Computed values

BiSbSe₃, two-dimensional crystal by HSE06+D3(BJ) -> theoretical band gap 1.2 eV
Ba₂Cd₂BiAsF₂ (P4mm), m/n superlattice, m = 1, n = 1 by HSE06+D3(BJ)-ATM -> theoretical band gap 1.1 eV
InAlGaN₂Sb (Cm), m/n superlattice, m = 2, n = 2 by PBE+D3(BJ) -> theoretical band gap 0.0 eV
MoSSe, sheet, two layers, turned 180°, S over Se by DFT-HSE06 -> theoretical band gap 1.6 eV
PtNiSiGe (P2₁), m/n superlattice, m = 2, n = 2 by DFT-PBEsol -> theoretical band gap 0.0 eV
Sc2InN3 (P3m1) by GW (G₀W₀@PBEsol) -> theoretical band gap 2.4 eV
NiAuMgZn (P4/mmm), m/n superlattice, m = 2, n = 2 by DFT-PBE -> theoretical band gap 0.0 eV
SnS₂, two-dimensional crystal, bilayer, one layer rotated by 180°, S directly above S by DFT (LDA) -> theoretical band gap 1.3 eV
Zr₂SSe₃ (P-3m1) by rVV10 -> theoretical band gap 0.0 eV
In₂TeSe, two-dimensional crystal, bilayer, one layer rotated by 180°, Se directly above Te by DFT-HSE06 -> theoretical band gap 1.6 eV
CoRh (P4/nmm), m/n superlattice, m = 2, n = 2 by DFT-PBE -> theoretical band gap 0.0 eV
zinc-blende AlAs by GLLB-SC -> theoretical band gap 2.6 eV [measured: band gap 2.2 eV (298 K)]
L12-ordered Fe₃Pt by rSCAN -> theoretical band gap 0.0 eV
InS, two-dimensional crystal by r2SCAN+D3(BJ) -> theoretical band gap 2.3 eV
TiClF (P6₃/mmc) by DFT-PBE -> theoretical band gap 0.0 eV
CuAu-ordered Ga2SbAs (P-4m2), 1 + 1 superlattice by revPBE -> theoretical band gap 0.0 eV [measured: GaAs0.5Sb0.5 (alloy, F-43m): band gap 0.81 eV]
Zr₆AlSn (Pm-3) by DFT (LDA) -> theoretical band gap 0.0 eV
fcc Ir (Fm-3m) by BLYP -> theoretical band gap 0.0 eV [measured: band gap 0 eV (a metal, no gap)]
Be2YNbSiGe (P-3m1), 2 + 2 superlattice by DFT-r2SCAN -> theoretical band gap 0.0 eV
GeBi₂SeTe₃, two-dimensional crystal, 2L, parallel, top-layer Se over bottom-layer Te by DFT-PBEsol -> theoretical band gap 0.0 eV
LiSbSe₂ (Pmmn) by HSE06@PBE -> theoretical band gap 0.6 eV
MgZnO2 (P4/mmm) by DFT-r2SCAN -> theoretical band gap 2.5 eV [measured: Mg0.5Zn0.5O (alloy): band gap 4.5 eV (film, metastable solid solution)]
CrFeTe₂ (Pmma), m/n superlattice, m = 1, n = 1 by DFT-r2SCAN (remark: not the ground state) -> theoretical band gap 0.0 eV
HCdOCl (P6₃mc) by HSE06@PBE -> theoretical band gap 4.0 eV